Computed values

Q: What does WC give for AsSeU (P4/nmm)?
A: The density of states within about 0.2 eV of the Fermi level is 1.894 states/eV per atom, the spin polarisation near the Fermi level is 81.86 % and the largest spin moment on one atom is 2.033 μB.
Experimentally, AsSeU (P4/nmm) has an ordered moment of 1.5 μB (ZrSiS type, for U).

Task: estimate the DFT (PBEsol) result for AlB₄Mn₃ (Pmmm) (biaxially strained by +2% in the (001) plane, cell otherwise fixed).
Answer: energy relative to the unstrained cell 12.47 meV/atom and mean in-plane stress, positive in tension 11.59 GPa

Task: estimate the HSE06 hybrid DFT result for Pd₂RuSc₄Zn (R3̄m).
Answer: bulk modulus 111 GPa

Q: What does r2SCAN meta-GGA give for CoRhTiTl (F4̄3m)?
A: The elastic Debye temperature is 294.4 K.

Q: What does r2SCAN meta-GGA give for IrMnPdTi (P4₂/mmc)?
A: The density of states within about 0.2 eV of the Fermi level is 0.479 states/eV per atom, the spin polarisation near the Fermi level is -77.35 %, the shear modulus (Hill average) is 84.19 GPa, the Young's modulus (Hill average) is 220.7 GPa, the elastic constant C11 is 269.7 GPa and the elastic constant C12 is 130.6 GPa.

Q: What does HSE06+D3 give for AlGaTe₂ (Cm) ((001) in-plane biaxial strain of +1.5%)?
A: The volume is 32 Å³/atom.

Q: What does DFT (PBEsol) give for Sn3Ga (Pm-3m) (remark: doubtful)?
A: The mean Fermi velocity is 9.220 10⁵ m/s.

Q: What does DFT (PBEsol) give for α-O₃W (P4/ncc) (ε_[001] = -1.5%, uniaxial) (remark: doubtful: the cell's symmetry or starting geometry may have kept it from a lower structure)?
A: The volume is 14 Å³/atom.
When unstrained O3W (P4/ncc) is measured, the volume is 13.74 Å³/atom (diffraction).